{"compound": "Sr2LaAl9", "space_group": "R-3m", "method": "r2SCAN", "volume [Å³ per atom]": 22}
{"compound": "AgTi2S4", "space_group": "Fd-3m", "method": "r2SCAN", "volume [Å³ per atom]": 20}
{"compound": "PdHg4", "space_group": "Im-3m", "method": "r2SCAN", "volume [Å³ per atom]": 25}
{"compound": "Cd(NO3)2·4H2O", "space_group": "Fdd2", "method": "r2SCAN+rVV10", "volume [Å³ per atom]": 9}
{"compound": "Y2HfP3", "space_group": "I4/mmm", "method": "r2SCAN", "volume [Å³ per atom]": 21}
{"compound": "Au3Bi4", "space_group": "C2/m", "method": "r2SCAN+rVV10", "volume [Å³ per atom]": 26}
{"compound": "Sc5AuGa4", "space_group": "P4/mmm", "method": "r2SCAN", "volume [Å³ per atom]": 19}
{"compound": "Ba2Eu2Cu2Ti2O11", "space_group": "P4/mmm", "measured": "volume = 12.52 Å³/atom (diffraction)", "method": "r2SCAN+U", "volume [Å³ per atom]": 13}